Calculated properties

Ti2CrMo in P4/mmm, on the lattice of V2CrMo / HSE06 / mean density of states in a window of roughly ±0.2 eV centred on E_F 0.571 states/eV per atom / spin polarization ratio near the Fermi energy -17.37 % / maximum local spin moment 2.812 Bohr magnetons
tetragonal MnFe5Ga4 in No. 123, +2.25% [100]/[001] shear strain / PBEsol+DMFT / max. long-lived d moment (PM state) 2.224 Bohr magnetons / highest instantaneous on-site magnetic moment of the d electrons 2.769 Bohr magnetons
pyrite-type SiN2, (001) plane strained biaxially by +2.4% / PBEsol / E_strain 20.02 meV/atom / mean biaxial stress (tension positive) 17.51 GPa
tetragonal BaIn4GeSi2 in No. 123 / PBEsol / compression modulus 48 GPa
tetragonal Ru8Ag in No. 139 / PBEsol / mean density of states in a window of roughly ±0.2 eV centred on E_F 0.898 states/eV per atom
tetragonal K2AgBr7 in No. 139 / PET-OMat-S (machine-learned potential) (remark: without LO-TO splitting) / top zone-centre optical mode 242 1/cm
scheelite strontium tungstate / AK13 (remark: doubtful) / m_e* 4.16 m₀
tetragonal Ti2Nb2MoNi in No. 99, (110) plane strained biaxially by -1.5% / r2SCAN / lattice constant a 3.157 Å / c 9.436 Å / mass per unit volume 7.706 g/cm^3 / average nearest-neighbor distance ⟨d_NN⟩ 2.656 Å / shortest bond length from Nb to its first coordination sphere 2.637 Å / longest Nb–neighbour distance in the first coordination sphere 3.306 Å
rhombohedral GaCoF6 in No. 148, external pressure of 7.5 GPa / PBEsol / mean density of states in a window of roughly ±0.2 eV centred on E_F 0.732 states/eV per atom / spin polarization ratio near the Fermi energy -100 % / maximum local spin moment 3.109 Bohr magnetons
orthorhombic hafnium silicate in No. 65 / PET-OMat-S (machine-learned potential) / Hill shear modulus 130.8 GPa / Young's modulus (Voigt–Reuss–Hill average) 332.1 GPa / Voigt-Reuss-Hill Poisson ratio ν_VRH 0.270 / isotropic aggregate V_P 7.566 km s⁻¹ / polycrystalline transverse sound velocity 4.250 km s⁻¹ / Debye temperature Θ_D from the average sound velocity 646.2 K [observed: HfSiO4 (I41/amd): Young's modulus = 297 GPa (powder, nanoindentation)]
In4AlP3Sb2 in Imm2 / r2SCAN / formation energy per atom -0.30 eV atom⁻¹
gamma-nitrogen / B1WC / computed smallest valence-to-conduction band gap at the same k-point 8.884 eV [observed: N2 (Pa-3): optical gap = 8.5 eV (film, 6 K, VUV absorption)]